Calculated properties

1. charge-compensated La/Ce co-doped polar orthorhombic HfO2 (Pca2_1) with La on 12.5% and Ce on 6.25% of cation sites and vacancies on 3.12% of O sites, stress-free, one quasi-random Hf26La4Ce2O62 cell: LDA (remark: not checked against measurements; the polar phase is strongly distorted) a 5.208 angstrom, unit-cell parameter b 5.105 angstrom, c-axis lattice constant 5.107 angstrom
2. Pca2₁ HfO2 with 3.12% Sr on cation sites, compensated by vacancies on 1.56% of O sites, (111) film at -2% biaxial strain, one quasi-random Hf31SrO63 cell: r²SCAN (remark: not checked against measurements) a 5.213 angstrom, unit-cell parameter b 5.000 angstrom, c-axis lattice constant 5.050 angstrom
3. HfO2:(Y,Ta) in the polar Pca2₁ phase, on 6.25% and 6.25% of cation sites respectively, stress-free, one quasi-random Hf28Y2Ta2O64 cell: LDA (remark: not checked against measurements) a 5.189 angstrom, unit-cell parameter b 4.989 angstrom, c-axis lattice constant 5.009 angstrom
4. (Ba, F) co-doped anatase TiO2 (1 Ba_Ti + 2 F_O in 8 f.u.), lowest arrangement found, stress-free, space group P-42m, the ideal anatase cell's axes a ≤ b: r2SCAN+rVV10 (remark: not checked against measurements) lattice constant a 3.798 angstrom, b lattice parameter 3.798 angstrom, c lattice parameter 10.672 angstrom, volume per f.u. 38.49 Å³
5. wurtzite-type AlN with lithium substituted on 2.08% and hafnium on 4.17% of the cation sites, stress-free, one quasi-random Al45Hf2LiN48 cell: HSE06 (remark: not checked against measurements) a 3.131 angstrom, c-axis lattice constant 4.977 angstrom
6. polar Pca2₁ Hf0.5Zr0.5O2 with cation-site Nb and anion-site N fractions of 6.25% and 3.12% respectively, stress-free, one quasi-random Hf15Zr15Nb2O62N2 cell: r²SCAN (remark: not checked against measurements) a 5.268 angstrom, unit-cell parameter b 5.041 angstrom, c-axis lattice constant 5.077 angstrom
7. zinc blende AlN with Er on 33.3% of the cation sites, stress-free, one quasi-random Al32Er16N48 cell: GGA-PBEsol (remark: not checked against measurements) a 4.637 angstrom
8. charge-compensated Y/Ga co-doped polar orthorhombic ZrO2 (Pca2_1) with Y on 6.25% and Ga on 6.25% of cation sites and vacancies on 3.12% of O sites, stress-free, one quasi-random Zr28Y2Ga2O62 cell: HSE06 (remark: not checked against measurements; the polar phase is strongly distorted) a 5.255 angstrom, unit-cell parameter b 5.077 angstrom, c-axis lattice constant 5.093 angstrom
9. Ta2N [P-3m1, No. 164]: r²SCAN lattice constant a 3.0738 angstrom, c lattice constant 4.8948 angstrom; vs observed: a = 3.048, c = 4.918 Å (Mo2C type, pseudohexagonal)
10. In3Mg [Pm-3m, No. 221]: r²SCAN lattice constant a 4.5981 angstrom; vs observed: a = 4.6 Å (L1_2 (AuCu3 type))
11. SnNi2Sc2 [P4/mbm, No. 127]: r²SCAN lattice constant a 7.080 angstrom, c lattice constant 3.356 angstrom; vs observed: a = 7.093, c = 3.38 Å (diffraction)
12. layered hexagonal (held flat) Ga0.75Sc0.25N with La on 4.17% of the cation sites, stress-free, one quasi-random Ga34Sc12La2N48 cell: LDA (remark: not checked against measurements) a 3.425 angstrom, c-axis lattice constant 4.577 angstrom
13. charge-compensated Gd/Ge co-doped polar orthorhombic Hf0.5Zr0.5O2 (Pca2_1) with Gd on 6.25% and Ge on 3.12% of cation sites and vacancies on 1.56% of O sites, stress-free, one quasi-random Zr15Hf14Gd2GeO63 cell: r2SCAN+rVV10 (remark: not checked against measurements) a 5.258 angstrom, unit-cell parameter b 5.064 angstrom, c-axis lattice constant 5.094 angstrom
14. AlN (wurtzite), Sc content 50% of all cation sites, adjacent basal planes filled in turn by Sc, stress-free, Al24Sc24N48 cell: r2SCAN+rVV10 a 3.301 angstrom, c-axis lattice constant 5.206 angstrom
15. superlattice of alternating rutile TiO2 and SiO2 layers in the (101) orientation, 2 and 2 cation planes in turn, stress-free, space group P21/c, the ideal rutile cell's axes: LDA (remark: not checked against measurements) lattice constant a 4.340 angstrom, b lattice parameter 4.342 angstrom, c lattice parameter 2.822 angstrom, volume per f.u. 26.59 Å³, maximum absolute deviation of the lattice angles α, β, γ from 90° 0.6 degrees
16. rock salt AlN with Zn on 25% of the cation sites and Hf on 25% of the cation sites, stress-free, one quasi-random Al24Zn12Hf12N48 cell: r2SCAN+rVV10 (remark: not checked against measurements) a 4.275 angstrom
17. wurtzite-type GaN with magnesium substituted on 12.5% and zirconium on 12.5% of the cation sites, stress-free, one quasi-random Ga36Mg6Zr6N48 cell: GGA-PBEsol (remark: not checked against measurements) a 3.266 angstrom, c-axis lattice constant 5.202 angstrom
18. wurtzite Al0.75Sc0.25N with Zn on 6.25% of the cation sites and compensating vacancies on 2.08% of the N sites, stress-free, one quasi-random Al33Sc12Zn3N47 cell: r²SCAN (remark: not checked against measurements) a 3.239 angstrom, c-axis lattice constant 5.046 angstrom
19. Sn-substituted perovskite SrTiO3 (1 Sn on Ti sites per 8 formula units), stress-free, space group R3, pseudocubic axes a ≤ b ≤ c: GGA-PBEsol (remark: not checked against measurements) lattice constant a 3.913 angstrom, b lattice parameter 3.913 angstrom, c lattice parameter 3.913 angstrom, volume per f.u. 59.91 Å³, ⟨B–X–B⟩ angle (B = octahedral cation, X = bridging anion) 167.7 degrees, maximum absolute deviation of the lattice angles α, β, γ from 90° 0.1 degrees
20. polar orthorhombic (Pca21) ZrO2 with Gd on 6.25% of the cation sites, Ge on 3.12% of the cation sites and compensating vacancies on 1.56% of the O sites, stress-free, one quasi-random Zr29Gd2GeO63 cell: GGA-PBEsol (remark: not checked against measurements) a 5.258 angstrom, unit-cell parameter b 5.075 angstrom, c-axis lattice constant 5.100 angstrom
21. ZnO with dual cation substitution by Li (8.33%) and Ga (8.33%) in the layered-hexagonal (h-BN-type) phase, layers held planar, stress-free, one quasi-random Zn40Li4Ga4O48 cell: LDA (remark: not checked against measurements) a 3.359 angstrom, c-axis lattice constant 4.392 angstrom
22. SnNb2C MAX phase: RPBE lattice constant a 3.2817 angstrom, c lattice constant 13.9889 angstrom; vs observed: a = 3.245, c = 13.77 Å (hexagonal H-phase (Cr2AlC type, MAX phase), ceramic, powder X-ray diffraction)
23. wurtzite-type GaN with magnesium substituted on 25% and tungsten on 8.33% of the cation sites, stress-free, one quasi-random Ga32Mg12W4N48 cell: r²SCAN (remark: not checked against measurements) a 3.259 angstrom, c-axis lattice constant 5.227 angstrom
24. anatase-structured TiO2, (112) film at -1% biaxial strain, space group C2/c, the ideal anatase cell's axes a ≤ b: r2SCAN+rVV10 (remark: not checked against measurements) lattice constant a 3.769 angstrom, b lattice parameter 3.769 angstrom, c lattice parameter 9.478 angstrom, volume per f.u. 33.66 Å³, maximum absolute deviation of the lattice angles α, β, γ from 90° 1.0 degrees